tolbachite (CuCl$_{2}$) [C2/m, no. 12] by r²SCAN+D3(BJ) => max. atomic spin moment m$_{s}$ 0.563 μB [measured: ordered moment 0.5 μB (monoclinic layered, for Cu, 2 K, neutron powder diffraction)]
Bi$_{2}$Se$_{2}$Te, sheet by HSE06 hybrid DFT => theoretical band gap E$_{g}$ 1.6 eV
ZrMo$_{2}$O$_{8}$, $\mathrm{Nb_{Mo}}$ defect in a sheet, 16.7% Nb substitution by GGA-PBEsol (remark: doubtful: the cells may differ in a second way, such as a distortion that only some of them made, so their differences needn't come from the stated change) => max. atomic spin moment m$_{s}$ 0.335 μB
TiO2-II [Pbcn] by Buckingham (force field) => V/N 10 Å^3/atom [measured: TiO2 (P42/mnm): volume 10.41 Å³/atom (diffraction)]